Simulation summary

Al5P2As3 (R3m) by SevenNet-0 (machine-learned potential) (remark: without LO-TO splitting) => highest-frequency Γ mode without LO–TO splitting 406 cm-1
ScFeGe (P-62m), spins antiparallel between neighbouring (0001) planes by GGA-PBE => D(E) averaged from about 0.4 eV below to about 0.4 eV above E_F 0.814 states/eV per atom, highest spin magnetic moment among all atomic sites 2.116 μB, energy difference E − E(FM start) -25.88 meV per Fe atom [experiment: ScFeGe (P-62m): ordered moment 0.53 μB (for Fe, at 4 K, by neutron diffraction, on a single crystal)]
platinum silicide (Pmmn) by BLYP => theoretical energy gap 0.0 eV [experiment: PtSi (B31, Pnma): band gap 0 eV (a metal, no gap)]
ScIn3O6 (R3) by MACE-MPA-0 (machine-learned potential) => V/N 13 Å³ per atom
selenium (P3121), -1.5% biaxial strain parallel to (0001) by r2SCAN+D3(BJ) => V/N 26 Å³ per atom [experiment: unstrained Se (P3221): volume 27.10 Å³/atom (diffraction)]
Hf3ZrO8 (P1), +1.5% biaxial strain parallel to (001) by GW (G0W0@PBE) => theoretical smallest direct gap 5.916 eV
silver chromium diselenide (R3m), +0.5% biaxial strain parallel to (0001) by GGA-PBE => V/N 22 Å³ per atom [experiment: unstrained AgCrSe2 (R3m): volume 20.66 Å³/atom (4 K, diffraction)]
YbCrMnBi2 (P3m1), +3% biaxial strain parallel to (0001) by SCAN (remark: 4f moments left out) => D(E) averaged from about 0.2 eV below to about 0.2 eV above E_F 0.461 states/eV per atom, electron spin polarization in an energy window around E_F -50.23 %, highest spin magnetic moment among all atomic sites 4.259 μB